Calculations on a nanosheet of rhombohedral ordered GaTe0.5Se0.5 (space group R3m, rhombohedral) (2 layers thick) with HSE06@PBE yield a calculated VBM–CBM gap of 1.6 eV. Experiment gives GaTe0.5Se0.5 (alloy, monoclinic, C2/m) a band gap of 1.8 eV (nanostructure, photoluminescence).

With DFT (PBE), we obtain for Li2Mg3As2S (space group P4/mmm) a lattice parameter along the a axis of 3.859 Å and a unit-cell edge length c of 9.737 Å.

With DFT (PBE), we obtain for a (11-20)-oriented surface of rhombohedral PbSnS2 (space group R-3m, rhombohedral) (6.3 Å thick film) a surface energy of 0.5 J m⁻².

Calculations on a neutral Zr-on-Zn antisite in ZrNi4Zn (space group F-43m) (24-atom cell) with DFT (PBEsol) yield an average displacement of first-nearest-neighbor atoms away from the defect site of 0.021 Å and a largest displacement of a host atom of 0.107 Å.

Calculations on monoclinic WMoS2Se2 (space group Pm, monoclinic) with SevenNet-l3i5+D3(BJ) (machine-learned potential) yield an incompressibility of 55 GPa.

With DFT (PBE), we obtain for a (100)-oriented surface of tetragonal SrCaTi2O6 (space group I-42m, tetragonal) (8.1 Å thick film) (remark: doubtful: it includes the strain energy of another functional's geometry) a surface energy of 1.0 J m⁻².

With DFT (PBE), we obtain for the Nb(Hf) defect in FeB-type HfSi (space group Pnma, orthorhombic) (doped with 6.25% niobium) a DOS within ~0.4 eV of EF of 0.299 states/eV per atom.

With DFT-LDA, we obtain for a (100)-oriented surface of orthorhombic FeCoNi (space group Imm2, orthorhombic) (6.0 Å thick film) a largest local spin magnetic moment μ_spin of 2.740 Bohr magnetons.

Calculations on the Ni(Ag) defect in trigonal LiAg2 (space group P-3m1, trigonal) (site fraction 1/18) with vdW-DF-cx (remark: doubtful: it includes the strain energy of another functional's geometry) yield a substitutional energy of 0.9 eV.

With DFT-LDA, we obtain for the (110) surface of GaPO4 (space group C2221) (4.8 Å film) a mean NN distance of 1.588 Å, a distance between the top and bottom atomic planes of the slab of 2.439 Å and a shortest nearest-neighbor distance of 1.532 Å.

Calculations on the Cu(Mg) defect (next to 1 S and 3 Se) in orthorhombic Mg3SSe2 (space group Imm2, orthorhombic) (site fraction 1/15) with PET-OMat-S (machine-learned potential) yield a substitutional energy of 2.7 eV.

Calculations on monoclinic Sc2SbAsSe4Te2 (space group Pm, monoclinic) with PET-OMAD-S+D3(BJ) (machine-learned potential) yield a ΔH_mix relative to ScSbSe2Te (R3m) and ScAsSe2Te (R3m) of 2.811 meV atom⁻¹.

With DFT (PBEsol), we obtain for bcc K a DOS within ~0.2 eV of EF of 0.727 states/eV per atom and an average vF of 8.380 10⁵ m/s.

With DFT (PBE), we obtain for a (10-10)-oriented surface of wurtzite BeO (space group P63mc, hexagonal) (18.7 Å thick film) (remark: doubtful: it includes the strain energy of another functional's geometry) a surface energy of 1.7 J m⁻².

With PET-OMAD-S (machine-learned potential), we obtain for the (11-20) surface of 2H-SiC (space group P63mc) (9.2 Å film, hydrogen-capped) an excess energy per unit surface area vs. the bulk and free H2 molecules of -0.025 J m⁻².

Calculations on the (100) surface of rutile MgF2 (space group P42/mnm) (11.6 Å film) with HSE06@PBE yield an electron affinity (EA) of 2.6 eV.